First-principles data

Ta6WPt [I4/mmm] / r2SCAN+D3(BJ)+SOC / V/N: 17.1 Å³/atom
cubic ZrRu3B [Pm-3m, no. 221] / r²SCAN / V/N: 13.8 Å³/atom
trigonal SnInPSe [P3m1, no. 156] / r2SCAN+rVV10 / V/N: 28.0 Å³/atom
tetragonal BaYNO [P4/mmm, no. 123] / HSE06 / V/N: 17.9 Å³/atom
LaCuOS [P4/nmm] / r²SCAN / V/N: 16.9 Å³/atom; vs experimental value: volume = 17.00 Å³/atom (diffraction)
monoclinic Rb4IrO4 [C2/m, no. 12] / r2SCAN+rVV10 / V/N: 20.8 Å³/atom
bct Si [I4/mmm] / GFN1-xTB (tight binding) / V/N: 23.1 Å³/atom; vs experimental value: Si (Fd-3m): volume = 20.02 Å³/atom (300 K, diffraction)
tetragonal ScZr2MgN [P4/mmm, no. 123], biaxial ε∥ = +0.8%, (001) plane / PBEsol / V/N: 18.1 Å³/atom
monoclinic NbTiSi4 [C2/m, no. 12] / SG4 / V/N: 14.1 Å³/atom
trigonal ordered Ba0.5Ca0.5AuP [P-3m1, no. 164] / HISS / V/N: 23.0 Å³/atom
cubic Ti3Sn [Pm-3m, no. 221], biaxial ε∥ = -1.6%, (001) plane / r²SCAN / V/N: 17.8 Å³/atom
SrAl2S2Se2 [Cccm] / r²SCAN / V/N: 25.5 Å³/atom
hexagonal NbIrCo [P63/mmc, no. 194], ε_[11-20] = +1.2%, uniaxial / PBEsol / V/N: 13.7 Å³/atom
orthorhombic ordered InP0.75Sb0.25 [Amm2, no. 38], biaxial ε∥ = +1.5%, (100) plane / r2SCAN+D4 / V/N: 28.2 Å³/atom
orthorhombic Ti3InO [Cmmm, no. 65] / r²SCAN / V/N: 15.2 Å³/atom
tetragonal Al5P2AsN2 [I-4m2, no. 119], at 6 gigapascals / PET-MAD-S 1.6 (machine-learned potential) / V/N: 15.3 Å³/atom